Calculated properties

crystal, symmetry, case, experimental value, functional, calculated E_gap [eV]
elemental fluorine (F), I4/m, -, -, DSH, 13.49
Cu2SiSe3, Cc, +4.5% biaxial strain in the (100) plane, -, MS1, 0.39
CuInSbSe4, Imma, on the lattice of CuInSbS4, -, PBEsol+D3(BJ), 0.00
CdSiAsN, I212121, -, -, HSE06, 0.00
CoNiV2Sb4, P-3m1, +1.5% biaxial strain in the (0001) plane, -, HSE06, 0.00
In2AlP3, C2/m, +1.5% biaxial strain in the (001) plane, -, LDA, 0.00
SrCaW2O8, I-4, -, -, LC-ωPBE, 11.58
Mg3Cd2HgTe6, Cm, +3% uniaxial strain along [100], -, M06-SX, 1.88
Ta5NbC3, P31m, -, -, HSE06, 0.00
In4Al3Sb2As5, R3m, -1.6% biaxial strain in the (10-10) plane, -, PBEsol, 0.00
Al2TeS4, C2/m, on the lattice of In2TeS4, -, r2SCAN+D3(BJ), 1.58
YBiO4, I41/amd, -2.4% biaxial strain in the (001) plane, -, LDA, 0.86
chalcopyrite zinc tin diarsenide, I-42d, -, band gap 0.59 eV (single crystal), HSE06, 0.70
V2CrS4Se2, P3m1, "+2.25% biaxial strain in the (0001) plane, other dimensions held", -, HSE06, 0.00
CaCdZnSi2, I-4m2, -, -, r²SCAN, 0.00
Bi3SbV4O16, P2, +0.8% biaxial strain in the (100) plane, -, r²SCAN, 2.17
MgZn3Se4, P3m1, -, -, vdW-DF-cx, 1.51
V10CuAu, C2/m, -, -, r2SCAN+SOC, 0.00
Mg2GaAl3O8, R3m, +2.4% biaxial strain in the (10-10) plane, -, GW (G0W0 from r2SCAN), 6.05
TiNi4Si5, P4/mmm, -, -, mBEEF, 0.00
NaLiZnS2, P3m1, -, "NaLiZnS2 (alloy, P-3m1): band gap 3.41 eV (UV-Vis transmission)", HSE06, 3.06
Zn3Cd3S5Se, P1, -, -, HSE06, 2.53
Ba5Bi2OSe, P4/mmm, -, -, PBEsol, 0.39
manganese aluminium boride MAB phase, -, -1.2% biaxial strain in the (100) plane, "unstrained Mn2AlB2 (Cmmm): band gap 0 eV (metallic, no gap)", HISS, 0.00
PbMg2Se2Te, Immm, +2.25% uniaxial strain along [001], -, HSE06, 0.99
ZnCuSn2O6, R3, -, -, PBEsol+DMFT, 2.99
Zn4SSePo2, I-42m, +2% uniaxial strain along [110], -, HSE06, 0.90
CCl3F3Si, C2/m, +2.4% uniaxial strain along [100], -, HSE06+D3, 7.88
NbPt6Zn, P4/mmm, -, -, r²SCAN, 0.00
Rb2I3BrF2, Cmcm, Amm2 order with 50% unlike pairs, -, PBE0-1/3+SOC, 3.52
WO3, P4/nmm, +2.25% shear strain between [100] and [001], unstrained WO3 (P21/c): band gap 2.7 eV (indirect), HSE06, 1.72
TaNbCo4, P-3m1, -, -, HISS, 0.00